Calculated properties

crystal  space group  case  theory  remark  result  measured
NaLiTaNbO6  R3  -  HSE06@PBE  -  computed widest gap near the Fermi level 6.152 eV; computed gap between filled and empty levels 6.152 eV  -
Sb$_{3}$As  R3m  -  DFT-HSE06  -  computed band gap 0.00 eV  -
In$_{4}$Ga$_{6}$ScAlN$_{12}$  Cm  -  DFT (LDA)  -  mean electron effective mass 0.11 m_e  -
YSc$_{2}$In$_{2}$N$_{5}$  R3m  -  HSEsol  -  computed widest gap near the Fermi level 2.207 eV; computed gap between filled and empty levels 2.207 eV  -
scotlandite (lead(II) sulfite)  -  -  MACE-MPA-0 (machine-learned potential)  -  volume 15.8 Å³/atom  volume 14.77 Å³/atom (diffraction)
ordered Sn$_{0.5}$Si$_{0.5}$O$_{2}$ (010) surface  Cmmm  thickness t = 6.4 Å  DFT-PBE  doubtful: it includes the strain energy of another functional's geometry  surface energy 0.86 J/m2  -
Zn2TeS  P-4m2  -  DFT-PBEsol  -  energy of mixing from ZnTe and ZnS in the F-43m structure 63.17 meV/atom  -
V$_{2}$RuCoSi$_{2}$  Pmn2$_{1}$  -  MACE-MPA-0 (machine-learned potential)  -  bulk modulus 196 GPa  -